First-principles data

With MACE-MPA-0 (machine-learned potential), we obtain for In₄Ga₂PAs₅ (P3m1, No. 156) (at 4.5 GPa) a mean atomic volume of 25.4 Å3/atom.

Calculations on a nanosheet of ordered PbS₀.₅Se₀.₅ with HSE06@PBE yield a theoretical direct gap Eg,dir of 1.693 eV.

Calculations on orthorhombic MgSiN2 (Pna21) (+2.4% uniaxial strain along [010]) with HSE03 yield a theoretical bandgap energy of 5.17 eV. Measurements on unstrained MgSiN2 (Pna21) find a band gap of 5.6 eV (X-ray emission and absorption).

Calculations on simple cubic Sb (at 0.5 GPa) with PET-OMat-S (machine-learned potential) yield a mean atomic volume of 29.3 Å3/atom. As measured, Sb (Pm-3m) at ambient pressure has a volume of 31.55 Å³/atom (diffraction).

With MACE-MPA-0 (machine-learned potential), we obtain for Cr₃Fe₃Bi₂ (P6̄m2, No. 187) (remark: without LO-TO splitting) a highest-frequency Γ mode without LO–TO splitting of 171 cm-1.

Calculations on ScAlO₃ (R3c, No. 161) (ε_biax = +3% in the (0001) plane) with DFT-PBEsol yield a perpendicular strain ε⊥ along the (0001) normal of -2.225 %.

Calculations on Fe₃Ir₂Co₃Ga₂ (P4mm, No. 99) with RPBE yield a net magnetic moment μ of 1.43 μB per atom.

Calculations on Au₇Zn (P2/m, No. 10) ([010] axis strained uniaxially by +0.75%) with DFT (LDA) yield a D(E) averaged from about 0.2 eV below to about 0.2 eV above EF of 0.277 states/eV per atom.

Calculations on ordered In₀.₅Al₀.₅MnSn (P4mm, No. 99) (ferromagnetically ordered) with DFT (LDA) yield a ΔHf of 0.07 eV atom⁻¹.

Calculations on Ca₃Gd₄Pt₄Sn₁₃ (P4/m, No. 83) with PBE+U yield a mean atomic volume of 25.6 Å3/atom.

Calculations on ordered Sn₀.₅Ge₀.₂₅Si₀.₂₅O₂ (I4̄, No. 82) (ε_biax = -0.75% in the (100) plane) with DFT-PBEsol (remark: doubtful) yield a hole conductivity effective mass (directional harmonic mean) of 8.890 mₑ.

Calculations on ordered InTe₀.₅S₀.₅ (Fmmm, No. 69) ([001] axis strained uniaxially by -0.8%) with DFT (r2SCAN) yield a strain energy Es of 0.213 meV per atom and a uniaxial stress (+ tensile, − compressive) of -0.277 GPa.